When CaHg2Zn2S5 (space group R3m, #160) is calculated with DSH, the theoretical band gap is 2.16 eV.
When W2IrCo (space group P4/mmm) is calculated with LDA, the lowest optical phonon at the zone centre (negative if imaginary) is 115.8 cm⁻¹.
We ran r2SCAN+D3(BJ)-ATM on bismuthinite (Bi2S3) (space group Pnma) (-1.6% uniaxial strain along [001]) and found that its volume is 25.0 Å³ per atom. When unstrained Bi2S3 (Pnma) is measured, the volume is 25.36 Å³/atom (diffraction).
When Ba2MoZnN (space group P4/mmm, #123) is calculated with LDA (remark: doubtful: the run may have ended in a false, metastable or unconverged electronic or spin state), the magnetic moment is 0.09 μB per atom.
When HgSnBi2 (space group I-42d, #122) is calculated with PET-OMat-S (machine-learned potential), the volume is 40.3 Å³ per atom.
When HfNb3Ti2N6 (space group P3m1, #156) is calculated with r2SCAN, the density is 8.443 g/cm³, the mean distance to the nearest neighbour is 2.175 Å, the lattice constant a is 2.988 Å, the lattice constant c is 16.20 Å and the mean distance from the Ti site to its 6 nearest neighbours is 2.159 Å.
When sphalerite-type CdSe is calculated with PBEsol, the highest zone-centre vibration of the computed cell is 183.5 cm⁻¹.
We ran LDA on MgNi2In (space group P4/mmm, #123) (remark: doubtful: it includes the strain energy of another functional's geometry) and found that its energy relative to the Fm-3m structure is 22.38 meV/atom.
We ran HSE06 on Mg4SnSb (space group P4/mmm, #123) and found that its lowest optical phonon at the zone centre (negative if imaginary) is 74.78 cm⁻¹.
We ran BLYP on CrAg3Te4 (space group P-43m, #215) and found that its magnetic moment is 0.15 μB per atom.
When Ra2LaSbO6 (space group R-3, #148) is calculated with SOGGA, the volume is 16.3 Å³ per atom.
We ran OFR2 on MoO2I2 (space group C2/c, #15) (at 2 GPa) and found that its density of states within about 0.2 eV of the Fermi level is 0.140 states/eV per atom.
When CsK3H4O4 (space group P1) is calculated with PBEsol (remark: doubtful: it relaxed to a cell whose proportions differ from the given one's by over 8%), the bulk modulus is 26 GPa.
When ordered Hf0.125Ti0.125Zr0.75 (space group Cmmm, #65) (on the lattice of HfTiNb6) is calculated with PBEsol, the density of states within about 0.2 eV of the Fermi level is 1.223 states/eV per atom.
We ran OFR2 on GaAl3N4 (space group P-4m2) (-1.2% biaxial strain in the (001) plane) and found that its energy relative to the unstrained cell is 2.691 meV/atom and its mean in-plane stress, positive in tension is -3.472 GPa.
When In2GaAl3As6 (space group P3m1) is calculated with PBEsol, the volume is 24.5 Å³ per atom.